DFT results

Crystal & Space group & System & Functional & Calculated band gap [eV] & expt. \\
\hline
CaAl2Se3S & Ccc2 & - & TPSS & 3.35 & - \\
Li3AgI4 & I-42m & - & LDA & 3.19 & - \\
MnFe$_2$ & Cmcm, No. 63 & -2.4% biaxial strain parallel to (100) & HSE06 & 0.00 & - \\
ZrTa$_2$AlC$_2$ & P6$_3$mc, No. 186 & - & HSE06 & 0.00 & - \\
Hf$_5$Zr$_3$O$_4$ & Cm, No. 8 & - & r²SCAN & 0.00 & - \\
In$_2$Bi$_3$SbTe$_2$ & P1, No. 1 & - & PBEsol & 0.00 & - \\
Rb$_2$PbCd$_2$Se$_4$ & C2/m, No. 12 & uniaxially strained by +1% along [010] & TASK & 2.62 & - \\
Cd$_2$SSe & P3m1, No. 156 & - & DD-r2SCANH & 1.95 & - \\
NaMgPO4 & I-4 & at 20 GPa & M08-HX & 10.03 & - \\
PbSnTeSe & P2$_1$/m, No. 11 & +1.2% [100]/[010] shear strain & HSE06 & 0.55 & - \\
Ga$_2$Te$_2$BrI & Cm, No. 8 & in the Al$_2$Te$_2$BrI lattice & DD-r2SCANH & 2.43 & - \\
Pb$_2$CaSbBr$_2$Cl & P4/mmm, No. 123 & - & r2SCAN+SOC & 0.00 & - \\
Zr$_2$CN$_4$ & P-3m1, No. 164 & - & HSE06 & 3.04 & - \\
InGaSTe & P-3m1, No. 164 & - & r2SCAN+D3(BJ) & 0.22 & - \\
Mg$_2$CdZn$_2$Se$_5$ & R3m, No. 160 & +0.5% biaxial strain parallel to (0001) & HSE06 & 2.19 & - \\
ZnAsSe$_2$S & P-1, No. 2 & in the ZnPSe$_2$S lattice & HSE06+D3(BJ) & 1.93 & - \\
K$_2$ZnPbO$_4$ & P2/m, No. 10 & - & HSE06 & 2.69 & - \\
GaCl2I & P-1 & - & HSE06+D3 & 4.45 & - \\
Pd4Pt4Ag & I4/mmm & - & HSE12s & 0.00 & - \\
YIn$_3$O$_6$ & R3, No. 146 & - & HSE06 & 3.56 & - \\
magnesium iodide & R-3m, No. 166 & - & DSH & 5.35 & - \\
NaS & P-6m2 & - & HSE06 & 1.93 & - \\
carbon & Fd-3m, No. 227 & - & rSCAN & 4.29 & band gap = 5.4 eV (diamond, 300 K) \\
Sc3Ag2Zn & P4/mmm & - & vdW-DF-cx & 0.00 & - \\
Ca$_3$ZnO$_4$ & I4/mmm, No. 139 & - & HSE06 & 4.21 & - \\
FrBrCl & C2/m, No. 12 & 1 GPa & HSE06 & 3.28 & - \\
LaNi$_2$P$_2$ & I4/mmm, No. 139 & +1% biaxial strain parallel to (001) & r²SCAN & 0.00 & unstrained LaNi2P2 (I4/mmm): band gap = 0 eV (a metal, no gap) \\
Sc$_3$HfZr$_2$Ir$_6$ & C2/m, No. 12 & - & HSE06 & 0.00 & - \\
In$_2$AlGaSe$_6$ & P1, No. 1 & - & HSE06 & 1.92 & - \\
copper germanium sulfide & P31m, No. 157 & - & revTPSS & 0.00 & Cu2GeS3 (Cc): band gap = 1.59 eV (exciton photoluminescence) \\
ilmenite-type calcium stannate & - & - & PBEsol & 3.04 & band gap = 4.4 eV (powder, optical absorption) \\
N2O & Pnma & at 1 GPa & HSE06+D3 & 7.53 & - \\